[HSE06] ZnSe (P63mc): calculated smallest direct gap = 2.520 eV; vs experiment: ZnSe (F-43m): band gap 2.82 eV
[DD-RSH-CAM] HfSnMo2O10 (#2): calculated smallest direct gap = 6.004 eV